DFT results

crystal, symmetry, observed, theory, result
BiSbO3, "P21212, orthorhombic", -, r2SCAN, net magnetization 0.00 μB/atom
BiCoO4, "I41md, tetragonal", -, r²SCAN+U, mean atomic volume 11.8 A^3/atom
GaF2, "Pnma, orthorhombic", -, r2SCAN, formation energy from the elements -2.47 eV per atom
Lu2Y2Ge3, I213, -, r2SCAN, density 7.47 g/cm3; energy above the lowest-energy combination of other phases 12 meV atom⁻¹; cohesive energy 5.03 eV per atom; electronic DOS g(EF) 0.07 per eV per atom
Mn40Fe15Be, "P1, triclinic", -, r2SCAN, formation energy from the elements 0.09 eV per atom
Cs2NdDySe2S2, Pm, -, r²SCAN+rVV10, mean atomic volume 31.3 A^3/atom
CuTe, P3m1, "CuTe (Pmmn): formation enthalpy -23.5 kJ/mol (give or take 0.016, at 298 K, from the electromotive force of cells)", r²SCAN+rVV10, formation energy from the elements -0.02 eV per atom
Sr2BeO3, "C2/c, monoclinic", -, r2SCAN, mean atomic volume 14.7 A^3/atom
half-Heusler HfPdSn, -, volume 20.83 Å³/atom (diffraction), r2SCAN, mean atomic volume 21.0 A^3/atom
(103)-oriented Ir2ReO6 surface, "P42/mnm, tetragonal", -, r2SCAN, surface energy per unit area 1.80 J/m^2
Y2SeS2, "Ibca, orthorhombic", -, r²SCAN+rVV10, bulk modulus B 66 GPa
chalcopyrite BeCN2, I-42d, -, HSE06, net magnetization 0.00 μB/atom